First-principles data

When MgO (Fm-3m) is measured, the volume is 9.34 Å³/atom (300 K, diffraction). We ran r2SCAN+U on MgO (I41md) and found that its volume is 9.6 Å³/atom.
We ran DD-RSH-CAM with spin-orbit coupling on Sr2CaAsN (Imma, No. 74) and found that its theoretical difference between the lowest direct and fundamental band gaps (E_dir − Eg) in DD-RSH-CAM is 0.00 eV.
We ran r2SCAN+rVV10 on TlSnBr3 (R3, No. 146) and found that its magnetic moment is 0.00 μB per atom.
In the lab, HgBr2 (Cmc21) shows a density of 6.053 g/cm³ (given as specific gravity) and a cohesive energy of 1.57 eV per atom (heats of formation). When HgBr2 (Pnma, No. 62) is calculated with r2SCAN+rVV10, the calculated density is 6.29 g/cm³, the energy above the convex hull of competing phases is 15 meV per atom and the cohesive energy is 1.76 eV/atom.
We ran r²SCAN on La2(CN2)NCl (Cmmm, No. 65) and found that its calculated density is 4.77 g/cm³, its energy above the convex hull of competing phases is -96 meV per atom and its cohesive energy is 6.05 eV/atom.
We ran r²SCAN on Rb2Sr(O2)2 (Fddd, No. 70) and found that its volume is 21.4 Å³/atom.
When La2GeI2 (R-3m, No. 166) is calculated with r2SCAN+D4, the calculated density is 5.26 g/cm³ and the energy above the convex hull of competing phases is -20 meV per atom.
We ran HSE on KHB2O4 (P1) and found that its theoretical min. direct gap is 6.43 eV, its calculated density is 2.07 g/cm³ and its energy above the convex hull of competing phases is 70 meV per atom.
We ran r²SCAN on BaMnN2 (I-42d, No. 122) and found that its volume is 15.6 Å³/atom.
As measured, LaBN2 (P-1) has a volume of 12.64 Å³/atom (diffraction). We ran r2SCAN+rVV10 on LaBN2 (I4/mcm, No. 140) and found that its volume is 13.3 Å³/atom.
When Na2Mn5O10 (C2/m, No. 12) is calculated with r2SCAN+U, the volume is 11.2 Å³/atom.
When K2Pb2Si2O7 (P-3) is calculated with GGA-PBE, the volume is 17.2 Å³/atom.
We ran G0W0@r2SCAN (with r2SCAN's spin-orbit coupling added) on cubic double perovskite Ba2MgWO6 and found that its theoretical lowest direct energy gap at the G0W0 level including spin–orbit interaction is 4.81 eV and its theoretical direct QP gap minus fundamental QP gap (G_0W_0, SOC included) is 0.07 eV.
When LaAuGa (Pnma, No. 62) is calculated with r²SCAN, the calculated density is 9.63 g/cm³, the energy above the convex hull of competing phases is -11 meV per atom, the cohesive energy is 4.26 eV/atom and the Fermi-level density of states is 0.83 per eV per atom.
We ran r²SCAN on ScMn2Co3 (R3m, No. 160) and found that its calculated density is 6.77 g/cm³, its cohesive energy is 4.32 eV/atom and its Fermi-level density of states is 0.29 per eV per atom.
When K2NaSb (P42/mmc) is calculated with HSE, the theoretical min. direct gap is 1.22 eV.
In the lab, PdBi2 (α, C2/m) shows a density of 11.65 g/cm³ (X-ray density). When PdBi2 (Pnnm) is calculated with r²SCAN, the calculated density is 10.86 g/cm³, the energy above the convex hull of competing phases is 14 meV per atom, the cohesive energy is 3.09 eV/atom and the Fermi-level density of states is 0.42 per eV per atom.
We ran r²SCAN on Li6SiS4I2 (P21, No. 4) and found that its enthalpy of formation is -1.31 eV/atom.
When MnPt3Si (P4/nmm, No. 129) is calculated with GGA-PBE, the volume is 15.3 Å³/atom.
We ran r²SCAN on Gd2MgGeO6 (P21/c, No. 14) and found that its enthalpy of formation is -3.08 eV/atom.
We ran r2SCAN+rVV10 on EuSO3 (P21/m, No. 11) and found that its enthalpy of formation is -2.35 eV/atom.
When NaBiGa2O6 (R3, No. 146) is calculated with r²SCAN, the magnetic moment is 0.00 μB per atom.
When YbAl2Si2 (P-3m1, No. 164) is calculated with r²SCAN, the modulus of elasticity in shear is 47 GPa and the E-modulus is 116 GPa.
When WCl3 (Immm, No. 71) is calculated with r2SCAN+U+rVV10, the calculated density is 5.09 g/cm³.
We ran GGA-PBE on Zr2PdAu3Zn2 (P-4m2, No. 115) and found that its modulus of elasticity in shear is 9 GPa and its E-modulus is 28 GPa.
We ran an independent-particle absorption spectrum (r2SCAN, shifted to HSE06's gap) on Ruddlesden-Popper Ba2PbO4 (I4/mmm) (gap: HSE06, wavelength: 589, thickness: 500) and found that its theoretical energy of the absorption threshold above the fundamental gap is 0.70 eV, its variation of the optical absorption onset with polarisation is 0.02 eV, its abs. coeff. (589 nm) is 0.00 per μm, its theoretical maximum solar cell efficiency for a film 500 nm thick is 2.4 %, its refractive index at a wavelength of 589 nm is 2.17 and its optical birefringence at 589 nm is 0.102.
When Cs2LiCo(CN)6 (Fm-3m, No. 225) is calculated with HSE, the theoretical E_gap is 6.77 eV.
When TcBr3 (Fddd, No. 70) is calculated with r2SCAN+rVV10, the energy advantage of parallel spin alignment over the best alternative arrangement is 12 meV per magnetic atom.
When PNH3Br3 (Cm, No. 8) is calculated with r2SCAN+D3, the magnetic moment is 0.00 μB per atom.
When CsFe2F7 (Pmc21, No. 26) (transition: Néel) is calculated with r2SCAN linear response, Monte Carlo, the linear-response Néel temperature TN is 339 K.
We ran r2SCAN+U fit to orders, Monte Carlo on Mn2FeCl6 (P42/mnm, No. 136) (transition: Néel) and found that its Néel point from a spin-model fit to magnetic orders is 91 K.
When Li3BaMg (Cm, No. 8) is calculated with GGA-PBEsol, the volume is 28.4 Å³/atom.